Calculated properties

Task: estimate the HISS result for a Se dopant on a S site (site 2 of 3) in InGaS₃ (space group P6₁) (1 in 18) (remark: doubtful: the cell isn't fully relaxed).
Answer: computed widest gap near the Fermi level 3.610 eV and computed gap between filled and empty levels 3.610 eV
In the lab, undoped InGaS3 (P61) shows a band gap of 2.73 eV (imaging spectroscopic ellipsometry).

Q: What does HSE06 hybrid DFT give for a S dopant on an O site (site 3 of 4) in lithium yttrium double tungstate (LiYW₂O₈) (space group P2/c) (3.12% S)?
A: The computed widest gap near the Fermi level is 3.615 eV and the computed gap between filled and empty levels is 3.615 eV.

Q: What does r2SCAN meta-GGA give for a Co dopant on a Si site in chalcopyrite zinc silicon diarsenide (space group I-42d) (1 in 10)?
A: The computed widest gap near the Fermi level is 0.417 eV and the computed gap between filled and empty levels is 0.000 eV.
As measured, undoped ZnSiAs2 (chalcopyrite, I-42d) has a band gap of 1.7 eV (300 K, direct).

Q: What does DFT (PBEsol) give for a neutral Ge-on-Te antisite defect (next to 1 Ag, 2 Ge and 3 La) in LaAgGeTe₃ (space group P2₁/m) (24-atom cell)?
A: The computed widest gap near the Fermi level is 0.438 eV and the computed gap between filled and empty levels is 0.000 eV.

Task: estimate the RS-DDH result for Sb substituting for As in BaPtAs2O8 (space group C2/m) (1 in 6).
Answer: computed widest gap near the Fermi level 4.241 eV and computed gap between filled and empty levels 4.241 eV

Task: estimate the rev-vdW-DF2 result for Ga substituting for Hg in HgO (space group P3221) (1 in 12).
Answer: computed widest gap near the Fermi level 0.640 eV and computed gap between filled and empty levels 0.000 eV
When undoped HgO (Pnma) is measured, the band gap is 2.15 eV (300 K).

Task: estimate the DFT (PBEsol) result for a neutral As-on-P antisite defect (next to 3 Al and 1 In) in InAl₂P₂As (space group Cm) (36-atom cell).
Answer: computed widest gap near the Fermi level 1.404 eV and computed gap between filled and empty levels 1.404 eV

Task: estimate the DD-r2SCANH result for HgGa₂Se₂Te₂ (space group C2).
Answer: computed widest gap near the Fermi level 1.605 eV and computed gap between filled and empty levels 1.605 eV

Task: estimate the RS-DDH result for Ca₃SnF₂ (space group Cmcm).
Answer: computed widest gap near the Fermi level 1.481 eV and computed gap between filled and empty levels 1.481 eV

Q: What does TASK give for a S dopant on a N site in B₅N₄P (space group I-4) (1 in 16)?
A: The computed widest gap near the Fermi level is 3.500 eV and the computed gap between filled and empty levels is 0.000 eV.

Q: What does evGW0@r2SCAN give for a neutral Te-on-Sn antisite defect (next to 5 S and 1 Te) in ordered SnPtS₃.₅Te₀.₅ (space group Cm) (24-atom cell) (remark: doubtful)?
A: The computed widest gap near the Fermi level is 0.896 eV and the computed gap between filled and empty levels is 0.896 eV.

Task: estimate the DFT (PBEsol) result for CaCrP₂O₇ (space group P-1) (remark: not the ground state).
Answer: computed widest gap near the Fermi level 1.073 eV and computed gap between filled and empty levels 1.073 eV

Task: estimate the HSE06 hybrid DFT result for CdGa2SnAs4 (space group I-42m).
Answer: computed widest gap near the Fermi level 0.570 eV and computed gap between filled and empty levels 0.570 eV

Q: What does HSE06 hybrid DFT give for a neutral Ge vacancy (site 2 of 3) in SnGeTe2 (space group C2) (36-atom cell)?
A: The computed widest gap near the Fermi level is 0.574 eV and the computed gap between filled and empty levels is 0.000 eV.

Q: What does vdW-DF-C09 give for Al₃NP₂ (space group P3m1)?
A: The computed widest gap near the Fermi level is 0.202 eV and the computed gap between filled and empty levels is 0.202 eV.

Task: estimate the HSE06 hybrid DFT result for As substituting for Fe in rhombohedral BiFeO3 (space group R3c) (1 in 8).
Answer: computed widest gap near the Fermi level 2.094 eV, computed gap between filled and empty levels 2.094 eV, net spin moment of the cell 5 μB and largest spin moment on one atom 4.088 μB